crystal & symmetry & system & theory & remark & result & experimental value \\
\hline
NiAs-type MgTe & - & As incorporated on the Mg sublattice (As_Mg), sublattice concentration 1/24 & r2SCAN & - & calculated largest energy gap near the Fermi level 1.628 eV; calculated HOMO-LUMO gap 0.000 eV & undoped MgTe (phase not stated): band gap 3.49 eV \\
(010)-oriented LiMnF4 surface & P21/c, monoclinic & t_film = 9.3 Å & PBEsol & - & calculated VBM–CBM gap 1.07 eV & - \\
Cr2MoCo5 & Cmmm, orthorhombic & - & SCAN+rVV10 & doubtful: it includes the strain energy of another functional's geometry & formation enthalpy 0.30 eV per atom & - \\
thortveitite-type Lu2Si2O7 & - & Te incorporated on the Si sublattice (Te_Si), sublattice concentration 1/6 & LC-ωPBE & - & calculated largest energy gap near the Fermi level 10.14 eV; calculated HOMO-LUMO gap 10.14 eV & undoped Lu2Si2O7 (C2/m): optical gap 7.15 eV (10 K, exciton peak in synchrotron VUV luminescence excitation) \\
ordered Ge0.4375Si0.5625 & Cm, monoclinic & neutral missing Si atom (v_Si) (site 7 of 9), cell size N_atoms = 48 & optB86b-vdW & - & calculated HOMO-LUMO gap 0.000 eV & - \\
(010)-oriented Co5NiGa6 surface & Cmmm, orthorhombic & t_film = 18.1 Å & HSE06 & - & calculated VBM–CBM gap 0.00 eV & - \\
Sn2GeTe3Se & Cm, monoclinic & - & PBEsol & - & bulk modulus B 35 GPa & - \\
Mg2In3GaO8 & R-3m & Pb substituting for In, 1 in 12 & r²SCAN+rVV10 & - & total spin magnetic moment of the cell 0.926 Bohr magnetons; largest local spin magnetic moment μ_spin 0.173 Bohr magnetons & - \\
SnGe6Si & Pm & - & HSE06 & - & calculated largest energy gap near the Fermi level 0.214 eV; calculated HOMO-LUMO gap 0.214 eV & - \\
ordered MoS1.25Se0.75 & P3m1, trigonal & neutral Se antisite on the S site (Se_S) (site 1 of 5), 36 atoms per supercell, pure elements as reference & LDA & doubtful: it includes the strain energy of another functional's geometry & E_form 0.65 eV & - \\
(010)-oriented Hf3BSe3 surface & P21/m, monoclinic & t_film = 7.1 Å & PBEsol & - & γ_surf 1.60 J m-2 & - \\
(110)-oriented Pd8In surface & I4/mmm, tetragonal & t_film = 5.9 Å & HSE06 & doubtful: it includes the strain energy of another functional's geometry & γ_surf 1.44 J m-2 & - \\
YNbSi & I4/mmm, tetragonal & - & BEEF-vdW & - & mean density of states in a window of roughly ±0.2 eV centred on E_F 1.130 states/eV per atom & - \\
Li2O & Fm-3m & (110) surface, 8.1 Å film & HSE06 & - & mean NN distance 1.930 Å; slab thickness between the outermost nuclei 6.380 Å; shortest interatomic distance d_min 1.903 Å & - \\
(110)-oriented PdAg2F5 surface & C2/c, monoclinic & t_film = 9.6 Å & PBEsol & - & γ_surf 0.28 J m-2 & - \\
(110)-oriented Sc3CoIn2 surface & P4/mmm, tetragonal & t_film = 4.5 Å & PBEsol & - & γ_surf 1.22 J m-2 & - \\